Calculated properties

diarsenic trisulfide in No. 12, with the lattice vectors of As2Se3 by HSE06 → calculated E_gap 1.2 eV; vs expt.: unstrained As2S3 (phase not stated): band gap = 2.44 eV
ScZnAlO4 in R3m by AM05 → hole effective mass m_h* harmonically averaged over directions 1.086 m0
Ti4AgCu3 in No. 38 by GGA-PBEsol → mean atomic volume 14 Å^3/atom
zinc-blende SiGe in F-43m by r²SCAN → mean atomic volume 21 Å^3/atom
KNbS3 in No. 160 by GGA-PBE → calculated minimum vertical band gap 1.427 eV
BN in Fmm2, -3% uniaxial strain along [001], other dimensions held by GFN1-xTB (tight binding) → strain energy per atom 22.93 meV atom⁻¹, uniaxial stress σ (positive in tension) -27.05 GPa
ZrSnSe4 in No. 10 by LDA → density of states at the Fermi level 0.269 states/eV per atom
ZrSSe in P3m1 by MACE-MPA-0+D3(BJ) (machine-learned potential) → C44 7.92 GPa, VRH Poisson's ratio 0.237
nickel monosilicide in No. 59, uniaxial strain ε = -2.25% along [100] by GGA-PBEsol (remark: without LO-TO splitting) → ω_max(Γ) 412 cm^-1; vs expt.: NiSi (Pnma): highest zone-centre phonon = 398 cm⁻¹ (film, Raman scattering at room temperature)
AlN in F-43m, -2% uniaxial strain along [001] by PBE0+D4 → calculated minimum vertical band gap 6.047 eV; vs expt.: AlN (F-43m): smallest direct gap = 5.93 eV (film, spectroscopic ellipsometry)
niobia in No. 55, (001) in-plane biaxial strain of -0.75% by GGA-PBE → unit-cell parameter a 5.696 Å, unit-cell edge length b 12.05 Å, c-axis lattice parameter 3.580 Å, mass per unit volume 3.593 g cm⁻³, average nearest-neighbor distance 1.854 Å, d_min(Nb–first shell) 1.798 Å; vs expt.: unstrained Nb2O5 (phase not stated): density = 4.55 g/cm³
HgZnSTe in No. 156 by r²SCAN → mean atomic volume 27 Å^3/atom
scandium(III) nitride in No. 225, with the lattice vectors of TiN by MS2 → density of states within about 0.2 eV of the Fermi energy 0.021 states/eV per atom
TaWS2Se2 in No. 156, (0001) in-plane biaxial strain of +2.4% by PBE+D3(BJ) → mean atomic volume 20 Å^3/atom
BaPbZrSnO6 in No. 216 by PBE0 → calculated minimum vertical band gap 5.191 eV
Hf2GeSiO8 in No. 119 by GGA-PBE → m_e* 0.60 m0
Ba4PdO6 in No. 167 by GGA-PBE → enthalpy of formation -2.1 eV per atom
AgFe4V3O12 in No. 12 by PBE+U → unit-cell parameter a 10.26 Å, unit-cell edge length b 7.703 Å, c-axis lattice parameter 7.456 Å, angle β between the conventional lattice vectors a and c 133.2 degrees
LiAgCS3 in Cc by LAK → m_e* 1.97 m0
HgIn in R-3m, -2.4% biaxial strain in the (0001) plane by r2SCAN+SOC → density of states within about 0.2 eV of the Fermi energy 0.386 states/eV per atom, mean carrier speed at the Fermi energy 13.08 10⁵ m/s, strain energy per atom 4.217 meV atom⁻¹, ⟨σ_∥⟩ (tension positive) -1.286 GPa
Mo4S5SeTe2 in Cm by rev-vdW-DF2 → enthalpy of formation -0.8 eV per atom
BeCd4Se2Te3 in No. 8 by r²SCAN → calculated E_gap 1.1 eV
NbP in P-6m2 by GGA-PBEsol → lowest zone-centre optic mode frequency (negative when imaginary) 343.6 cm^-1
Sn3SSe5, freestanding sheet by HSE06 (remark: doubtful) → electron affinity 5.2 eV